In the lab, unstrained BaS (Fm-3m) shows a highest zone-centre phonon of 150 cm⁻¹ (infrared reflection TO mode). With PBE+D3, we obtain for BaS (P63/mmc) (under uniaxial strain of +2.4% in the [1-100] direction) (remark: without LO-TO splitting) a highest phonon wavenumber at q = 0 (without LO–TO splitting) of 227 cm-1.
With rev-vdW-DF2, we obtain for GeSi2O6 (C2) a computed band gap of 4.47 eV.
Calculations on VTaN2 (P-6) (under uniaxial strain of -0.75% in the [0001] direction) with PBE yield a strain energy per atom of 1.199 meV per atom and a σ (uniaxial, tension positive) of -4.480 GPa.
Calculations on BiAuAsF (P3m1) with TPSS (remark: doubtful: the cell's symmetry or starting geometry may have kept it from a lower structure) yield a DOS within ~0.2 eV of EF of 0.523 states/eV per atom and an average vF of 5.412 10⁵ m/s.
Calculations on hcp Al (P63/mmc) with PBE (remark: without LO-TO splitting) yield a highest phonon wavenumber at q = 0 (without LO–TO splitting) of 302 cm-1.
With PBEsol0, we obtain for sulvanite-type TaCu3Te4 a computed lowest direct band-gap energy E_dir of 2.909 eV.
Calculations on MoHfCN (P3m1) with MACE-MPA-0 (machine-learned potential) yield a volume per atom of 11.5 Å^3/atom.
With PET-MAD-S 1.6 (machine-learned potential), we obtain for Sn2Ge3Si7 (Cm) (+1.5% uniaxial strain along [001]) a volume per atom of 23.1 Å^3/atom.
When ZnCu (Pm-3m) is measured, the C44 is 82.4 GPa (single crystal) and the Poisson's ratio is 0.356 (298 K, adiabatic, Hill average of single-crystal elastic constants, ultrasonic). Calculations on B2 ZnCu with PBE yield a C44 of 83.61 GPa, a direction-averaged Drude plasma frequency of 9.588 eV, a ⟨ρλ⟩ (orientational average) of 7.254 10⁻¹⁶ Ω m² and a VRH Poisson's ratio of 0.370.
With r2SCAN, we obtain for ordered Ta0.5Nb0.5As0.25P0.75 (C2) (under uniaxial strain of -2% in the [100] direction) a longest P–X distance (X = first-shell neighbor) of 2.575 angstrom and an avg. transverse strain εT of 0.487 %.
With PBE+U, we obtain for Ni3TiEu2 (P-3) a volume per atom of 20.6 Å^3/atom.
With PET-MAD-S 1.6 (machine-learned potential), we obtain for MgCuSe2 (P3m1) a C44 of 12.08 GPa, a VRH Poisson's ratio of 0.374, a polycrystalline P-wave velocity of 4.080 km/s, a S-wave velocity of the polycrystalline material of 1.829 km/s and a Debye temperature ΘD from the average sound velocity of 215.0 K.